DFT results

* C4H10INO (P21/c): r²SCAN+rVV10 cell volume per atom 10 A^3/atom; vs experiment: volume 10.38 Å³/atom (294 K, diffraction)
* vacancy-ordered double perovskite Cs2SnBr6 (Fm-3m): r²SCAN+rVV10 cell volume per atom 35 A^3/atom